First-principles data

Within PBEsol, tetragonal Sc5Ag4Si in No. 123 is found to have a compression modulus of 93 GPa.

Within LDA, CoCuAuNi2 in P4mm (-1.6% biaxial strain in the (001) plane) is found to have a net magnetization of 0.48 μB/atom.

Within r2SCAN, Rh8FeCo in Cmmm is found to have a net magnetization of 0.69 μB/atom.

Within r2SCAN, monoclinic La2TaNbO8 in No. 5 (+1.6% biaxial strain in the (100) plane) is found to have a calculated min. direct gap of 4.559 eV.

Measurements on C6H4F4I2N2 (P-1) find a volume of 15.10 Å³/atom (180 K, diffraction). Within SevenNet-0+D3(BJ) (machine-learned potential), triclinic C6H4F4I2N2 in No. 2 is found to have an average volume per atom of 13.9 Å³ per atom.

monoclinic Cr3Pd7 in No. 12 (spins ferromagnetic) was studied in LDA, where its net magnetization equals 0.95 μB/atom.

TiMoSi2C4 in P3m1 was studied in HSE06, where its calculated energy gap equals 0.00 eV.

Within HSEsol, tetragonal CuNi5Zn2 in No. 139 is found to have an average volume per atom of 11.0 Å³ per atom.

CsCl-type lead sulphide (at 6 GPa) was studied in HSE06 (remark: doubtful), where its density of states within about 0.2 eV of the Fermi energy equals 0.204 states/eV per atom.

Measurements on Fe2B (I4/mcm) find a saturation moment per atom of 1.27 μB (extrapolated to 0 K). tetragonal iron hemiboride in No. 140 was studied in r²SCAN+rVV10, where its net magnetization equals 1.53 μB/atom.

Within HLE17, cubic double perovskite Sr2CrTaO6 (spins alternating (001) planes) is found to have a net magnetization of 0.00 μB/atom.

Within BLYP, orthorhombic Sr2ZnPAs in No. 36 is found to have an electron band mass of 0.13 mₑ.

Rb3O4F in I4/mmm was studied in r2SCAN, where its density of states within about 0.2 eV of the Fermi energy equals 1.437 states/eV per atom.

tetragonal Fe4CoPt3 in No. 123 was studied in PET-OMat-S (machine-learned potential), where its average volume per atom equals 13.4 Å³ per atom.

Within MACE-MPA-0 (machine-learned potential), cubic CsNaMnH6 in No. 216 (remark: without LO-TO splitting) is found to have a top zone-centre optical mode of 1654 1/cm.

Within r²SCAN+D3(BJ), monoclinic SnPt3Se8 in No. 12 (+1.12% shear strain between [010] and [100]) is found to have a mean nearest-neighbour distance of 2.530 Å, a shortest Se–X distance (X in the first shell) of 2.516 Å and a maximum first-shell Se–neighbour separation r_max of 2.694 Å.

GeClBr in C2/m (at 6 GPa) was studied in HSE06, where its calculated min. direct gap equals 2.785 eV.

tetragonal MgZr2Pt9 in No. 123 (+2% biaxial strain in the (110) plane, other dimensions held) was studied in HSE06, where its density of states within about 0.4 eV of the Fermi energy equals 0.458 states/eV per atom, its E(ε) − E(0) equals 19.63 meV per atom and its mean in-plane normal stress in the tension-positive convention equals 9.424 GPa.

Within HSE12s, monoclinic Sr2Ca4SeTe5 in No. 12 (-1% uniaxial strain along [010]) is found to have a calculated min. direct gap of 3.040 eV.

monoclinic TiCoB2 in No. 14 was studied in PET-OMat-S (machine-learned potential), where its average volume per atom equals 9.2 Å³ per atom.

Au2AgSn in R3m was studied in PBEsol (remark: doubtful), where its mean carrier speed at the Fermi energy equals 10.16 10⁵ m/s.

Within r2SCAN, zinc-blende SiSn (-0.75% biaxial strain in the (111) plane) is found to have a calculated min. direct gap of 1.082 eV.

bcc wolfram was studied in HSE06, where its density of states within about 0.2 eV of the Fermi energy equals 0.284 states/eV per atom and its mean carrier speed at the Fermi energy equals 10.27 10⁵ m/s.

TaNbSe8 in P422 was studied in PET-OMat-S (machine-learned potential) (remark: without LO-TO splitting), where its top zone-centre optical mode equals 251 1/cm.